DFT results

According to PET-OMat-S (machine-learned potential), Bi3AlGa2 (space group P63mc) has a heat of formation of 0.07 eV per atom.
At the PET-OMat-S (machine-learned potential) level, B2 AuTi shows a mean atomic volume of 17.5 Å3/atom. Experimentally, it has a volume of 17.23 Å³/atom (diffraction).
At the r2SCAN level, rock-salt indium monophosphide shows a mean atomic volume of 20.7 Å3/atom. Experiment gives InP (F-43m) a volume of 25.41 Å³/atom (diffraction).
At the r2SCAN level, WSiC$_2$ (space group Pm, monoclinic) shows a crystallographic density D$_x$ of 8.398 g/cc, a mean nearest-neighbor separation of 1.909 Å, an a of 5.565 Å, a b lattice parameter of 3.105 Å, a lattice parameter c of 13.50 Å and a lattice angle β of the conventional cell of 91.05 °.